Computed values

formula; symmetry; system; functional; remark; result; expt.
trigonal Al5BN3As3; P3m1; C_N (site 1 of 3), 1 of 12 replaced; DFT-r2SCAN; -; mean density of states in a window of roughly ±0.4 eV centred on E_F 0.067 states/eV per atom; -
BaMg5Au2; Immm; In substituting for Mg (2-fold site), 1 in 20; DFT-r2SCAN; -; mean density of states in a window of roughly ±0.4 eV centred on E_F 0.516 states/eV per atom; -
trigonal SnW2NbS8; P3m1; v_W^0 (site 2 of 2), 36-atom supercell; HSE12s+SOC; -; mean density of states in a window of roughly ±0.4 eV centred on E_F 0.204 states/eV per atom; -
tetragonal Pt8Mg; I4/mmm; -; DFT (LDA); -; mean density of states in a window of roughly ±0.4 eV centred on E_F 1.034 states/eV per atom; -
monoclinic Pt5S4; P2_1/c; -; GFN1-xTB (tight binding); -; mean density of states in a window of roughly ±0.4 eV centred on E_F 0.359 states/eV per atom; -
rhombohedral Pb2FeLiO6; R3; -; LDA+U; doubtful: the result may owe much to the strain of another method's geometry; "mean density of states in a window of roughly ±0.4 eV centred on E_F 0.290 states/eV per atom; spin polarization near E_F 29.44 %; highest spin magnetic moment among all atomic sites 3.863 Bohr magnetons"; -
monoclinic Sc2Ge3Te6; Cm; Se_Te (site 3 of 6), 1 of 18 replaced; rVV10; doubtful: it relaxed to a cell whose proportions differ from the given one's by over 8%; mean density of states in a window of roughly ±0.4 eV centred on E_F 0.262 states/eV per atom; -
tetragonal Sn2YMg; I-42m; v_Mg^0, 32-atom supercell; DFT-PBEsol; -; mean density of states in a window of roughly ±0.4 eV centred on E_F 0.361 states/eV per atom; -
tetragonal AlCuNi; I4mm; N_i^0, 27-atom supercell; DFT-r2SCAN; -; mean density of states in a window of roughly ±0.4 eV centred on E_F 0.373 states/eV per atom; -
fluorite-type PtAl₂; -; substitutional Bi impurity at the Al site, 1 in 16; DFT (LDA); -; mean density of states in a window of roughly ±0.4 eV centred on E_F 0.388 states/eV per atom; -
orthorhombic Sn2MoNbS8; Pmm2; Ti_Sn (site 2 of 2), 1 of 4 replaced; BEEF-vdW; -; mean density of states in a window of roughly ±0.4 eV centred on E_F 0.509 states/eV per atom; -
Ca2Pt3PdSi4; C222; neutral Pt interstitial, 30-atom cell; DFT-PBEsol; -; mean density of states in a window of roughly ±0.4 eV centred on E_F 0.414 states/eV per atom; -
trigonal ScMgSe2; P-3m1; v_Se^0 (next to 6 Mg), 36-atom supercell; DFT-PBEsol; -; mean density of states in a window of roughly ±0.4 eV centred on E_F 0.381 states/eV per atom; -
monoclinic GaBa2Te4; P2_1/m; -; DFT-PBEsol; doubtful; mean density of states in a window of roughly ±0.4 eV centred on E_F 0.033 states/eV per atom; -
tetragonal RuO2; P4_2/mnm; H_O, 1 of 16 replaced; r²SCAN+D3(BJ)-ATM; -; mean density of states in a window of roughly ±0.4 eV centred on E_F 0.594 states/eV per atom; -
hexagonal Ga4Zr5; P6_3/mcm; Hg_Ga (8-fold site), 1 of 16 replaced; DFT-HSE06; -; mean density of states in a window of roughly ±0.4 eV centred on E_F 0.673 states/eV per atom; -
tetragonal ZnAgNi11Sb3; P4mm; -; optB88-vdW; -; mean density of states in a window of roughly ±0.4 eV centred on E_F 0.780 states/eV per atom; -
orthorhombic InRhZr; Amm2; -; DFT-PBEsol; -; mean density of states in a window of roughly ±0.4 eV centred on E_F 0.730 states/eV per atom; -
hexagonal Al3Ni2Ce; P6/mmm; Lu_Ce, 1 of 6 replaced; DFT-HSE06; -; mean density of states in a window of roughly ±0.4 eV centred on E_F 0.517 states/eV per atom; -
tetragonal Al2IrO6; P4_2/mnm; -; SCAN; -; mean density of states in a window of roughly ±0.4 eV centred on E_F 0.364 states/eV per atom; -
triclinic Zn10Cu2Mg; P-1; -; DFT (LDA); -; mean density of states in a window of roughly ±0.4 eV centred on E_F 0.267 states/eV per atom; -
tetragonal Al4NiPt2Ru; I4/mmm; Ru_Al^0, 32-atom supercell; SOGGA; -; mean density of states in a window of roughly ±0.4 eV centred on E_F 0.388 states/eV per atom; -
Y2FeC2; C2/m; neutral Y vacancy (5-fold site), 30-atom cell; DFT-r2SCAN; doubtful; "mean density of states in a window of roughly ±0.4 eV centred on E_F 0.428 states/eV per atom; spin polarization near E_F -2.55 %; total magnetization of the cell 9.303 Bohr magnetons"; -
orthorhombic Ni4PtCo2Fe; Pmmm; -; DFT-r2SCAN; -; "mean density of states in a window of roughly ±0.4 eV centred on E_F 0.750 states/eV per atom; spin polarization near E_F -63.83 %; highest spin magnetic moment among all atomic sites 2.972 Bohr magnetons"; -
VW2CN2; P-6m2; neutral N-on-C antisite, 24-atom cell; BEEF-vdW; -; mean density of states in a window of roughly ±0.4 eV centred on E_F 0.424 states/eV per atom; -
orthorhombic Nb3TaS8; Imm2; -; r²SCAN+D3(BJ); -; "mean density of states in a window of roughly ±0.4 eV centred on E_F 0.645 states/eV per atom; mixing enthalpy with respect to P63/mmc TaS2 and P63/mmc NbS2 -2.076 meV/atom"; -
Fe3As; Pm-3n; neutral Fe-on-As antisite, 32-atom cell; DFT-r2SCAN; -; "mean density of states in a window of roughly ±0.4 eV centred on E_F 0.464 states/eV per atom; spin polarization near E_F -39.00 %; total magnetization of the cell 67.84 Bohr magnetons; highest spin magnetic moment among all atomic sites 2.979 Bohr magnetons"; -
triclinic In4Mg4Ba5; P-1; -; DFT-PBEsol; -; mean density of states in a window of roughly ±0.4 eV centred on E_F 0.818 states/eV per atom; -
SrMg4AgZn2; R-3m; -; DFT-r2SCAN; -; mean density of states in a window of roughly ±0.4 eV centred on E_F 0.389 states/eV per atom; -
monoclinic MoTa3N4; P2/m; -; DFT-HSE06; -; mean density of states in a window of roughly ±0.4 eV centred on E_F 0.288 states/eV per atom; -
cubic FeCaSrBaO6; F-43m; Ba_i^0, 30-atom supercell; DFT-r2SCAN; -; "mean density of states in a window of roughly ±0.4 eV centred on E_F 0.200 states/eV per atom; spin polarization near E_F -73.79 %; total magnetization of the cell 10 Bohr magnetons; highest spin magnetic moment among all atomic sites 2.382 Bohr magnetons"; -
rock-salt BiPu; -; -; DFT-r2SCAN; -; "mean density of states in a window of roughly ±0.4 eV centred on E_F 1.820 states/eV per atom; spin polarization near E_F 92.25 %; highest spin magnetic moment among all atomic sites 5.127 Bohr magnetons"; ordered moment = 0.5 μB (for Pu)